Simulation summary

Crystal & Symmetry & Case & Method & Result & expt. \\
\hline
vanadium(IV) sulfide (VS2) & No. 205 & - & PBEsol & density 4.025 g/cm³; mean distance to the nearest neighbour 2.370 Å; lattice constant a 5.748 Å; shortest distance from V to another atom 2.370 Å & - \\
Ga2AlSb3 & No. 156 & - & PBEsol & density 5.103 g/cm³; mean distance to the nearest neighbour 2.651 Å; lattice constant a 4.338 Å; lattice constant c 10.62 Å; mean distance from the Sb site to its 4 nearest neighbours 2.656 Å & - \\
Mg2HfZrO6 & No. 123 & - & r²SCAN & density 5.109 g/cm³; mean distance to the nearest neighbour 2.196 Å; lattice constant a 4.068 Å; lattice constant c 8.138 Å; mean distance from the Mg site to its 12 nearest neighbours 2.877 Å & - \\
cubic BZO & No. 221 & initial space group R3m & PBEsol & density 6.285 g/cm³; mean distance to the nearest neighbour 2.263 Å; lattice constant a 4.181 Å; shortest distance from Zr to another atom 2.090 Å & density = 6.26 g/cm³ (cubic, theoretical (X-ray) density), a = 4.195 Å (cubic perovskite, powder, XRD Rietveld refinement) \\
FeCo2Cu & No. 123 & - & PBEsol & density 9.009 g/cm³; mean distance to the nearest neighbour 2.481 Å; lattice constant a 3.553 Å; lattice constant c 3.464 Å; mean distance from the Cu site to its 12 nearest neighbours 2.492 Å & - \\
In3ScAl2N6 & No. 157 & - & PBEsol & density 5.414 g/cm³; mean distance to the nearest neighbour 1.984 Å; lattice constant a 5.863 Å; lattice constant c 5.433 Å; mean distance from the Sc site to its 4 nearest neighbours 2.143 Å & - \\
SrBeTiPb2 & No. 129 & -1.5% equibiaxial strain in (001) & PBE & density 7.562 g/cm³; mean distance to the nearest neighbour 2.842 Å & - \\
Hg2CrO4 & No. 139 & - & PBE & density 9.379 g/cm³; mean distance to the nearest neighbour 2.076 Å; lattice constant a 3.566 Å; lattice constant c 14.40 Å; mean distance from the Hg site to its first shell of neighbours 2.544 Å & - \\
Li2Co3SbO8 & No. 166 & - & PBE & density 5.190 g/cm³; mean distance to the nearest neighbour 1.947 Å; lattice constant a 5.789 Å; lattice constant c 14.57 Å; mean distance from the Sb site to its 6 nearest neighbours 2.030 Å & - \\
MgCd4O5 & No. 166 & - & PBE & density 7.150 g/cm³; mean distance to the nearest neighbour 2.324 Å; lattice constant a 3.297 Å; lattice constant c 41.01 Å; mean distance from the Cd site to its 6 nearest neighbours 2.379 Å & - \\
CoAg & Pm-3m & - & PBE & density 9.588 g/cm³; mean distance to the nearest neighbour 2.657 Å; lattice constant a 3.068 Å; shortest distance from Ag to another atom 2.657 Å & - \\
VSeTe & No. 156 & - & PBE+D3(BJ) & density 6.636 g/cm³; mean distance to the nearest neighbour 2.565 Å; lattice constant a 3.413 Å; lattice constant c 25.55 Å; mean distance from the V site to its 6 nearest neighbours 2.584 Å & - \\